Crystal & Symmetry & Case & Functional & Remark & Magnetization M [Bohr magnetons per atom] & experimental value \\
\hline
ZrWNi & Imma, orthorhombic & AFM stacking of FM (110) layers & r²SCAN & - & 0.00 & - \\
LiCoSi₂O₆ & Cc, monoclinic & - & PBE+U & - & 0.40 & - \\
RbK₂MnF₅ & P4/mbm, tetragonal & - & r²SCAN & - & 0.56 & - \\
WCo₂ & Fd3̄m, cubic & - & GGA-PBE & - & 0.26 & - \\
NiAs₂O₆ & P3̄1m, trigonal & biaxially strained by -1% in the (0001) plane & PW91 & - & 0.22 & - \\
Ni6CuAl & P4/mmm & +3.6% shear strain between [001] and [110] & GGA-PBEsol & - & 0.26 & - \\
HfNbTi₂O₈ & Pm, monoclinic & +3.6% shear deformation between [100] and [010] & RPBE & - & 0.06 & - \\
antiperovskite Fe₃GaN & Pm3̄m, cubic & - & r²SCAN & - & 1.24 & - \\
Cu₂CoSnSe₄ & I4̄2m, tetragonal & - & GGA-PBEsol & - & 0.31 & - \\
Cr2TiS4 & C2/m & -1% uniaxial strain along [001] & GGA-PBEsol & - & 0.84 & - \\
RhCo₄Ni & Cm, monoclinic & - & PW91 & - & 1.37 & - \\
NaKNiF₄ & I4mm, tetragonal & biaxially strained by -2.4% in the (001) plane & PBE+U & - & 0.29 & - \\
CoO & P6₃/mmc, hexagonal & using the FeO cell parameters & GGA-PBE & - & 0.00 & - \\
Fe₂Co₇Ni & P3m1, trigonal & biaxially strained by +1.5% in the (0001) plane & GGA-PBE & - & 1.69 & - \\
MnFeAl₂ & P4/mmm, tetragonal & [100] axis strained uniaxially by -0.5% & GGA-PBEsol & - & 0.62 & unstrained MnFeAl2 (alloy, Pm-3m): saturation moment per atom = 0.4725 μB (5 K, vibrating sample magnetometry) \\
AgMnO₂ & P6₃/mmc, hexagonal & - & GGA-PBE & not the ground state & 1.00 & - \\
CoSb2S4 & - & sheet & GGA-PBEsol & - & 0.14 & - \\
CsK₂Cr₂F₉ & P6̄2c, hexagonal & - & PBE+U & - & 0.00 & - \\
MoReSe₄ & Cm, monoclinic & using the MoReTe₄ cell parameters & LDA & - & 0.00 & - \\
MnNiAs₂ & P3̄m1, trigonal & - & GGA-PBE & not the ground state & 0.58 & - \\
L21 TbAu₂In & - & - & LDA & - & 1.48 & - \\
FeNiB₂ & Imma, orthorhombic & biaxially strained by +4.5% in the (001) plane & LDA & - & 0.17 & - \\
corundum-type V₂O₃ & R3̄c, rhombohedral & - & PW91 & - & 0.45 & - \\
MnTe & Fm3̄m, cubic & - & GGA-PBEsol & not the ground state & 2.10 & - \\
NbTaV₂O₈ & Pm, monoclinic & biaxially strained by +0.5% in the (001) plane & revPBE & - & 0.33 & - \\
FeCoAgPb & F4̄3m, cubic & pressurized to 12 GPa & GGA-PBEsol & - & 1.01 & - \\
CrBr₂ & P3̄m1, trigonal & pressurized to 3 GPa & r2SCAN+rVV10 & - & 1.33 & - \\
Lu₂CoSi₄O₁₂ & C2/m, monoclinic & - & PBE+U & - & 0.16 & - \\
Cs3CuF5 & P4/mbm & +1.5% uniaxial strain along [110] & GGA-PBE & - & 0.11 & - \\
triphylite (LiFePO₄) & - & [100] axis strained uniaxially by +1% & GGA-PBEsol & not the ground state & 0.57 & unstrained LiFePO4 (orthorhombic olivine, Pnma): saturation moment per atom = 0.6286 μB (single crystal, in a saturating field, 5 K, pulsed-field magnetization) \\
CaCu5-type LaCo₅ & P6/mmm, hexagonal & biaxially strained by +2% in the (0001) plane & GGA-PBEsol & - & 1.20 & unstrained LaCo5 (CaCu5 type, P6/mmm): saturation moment per atom = 1.18 μB \\
NaVSe₂ & R3̄m, rhombohedral & - & GGA-PBE & - & 0.50 & - \\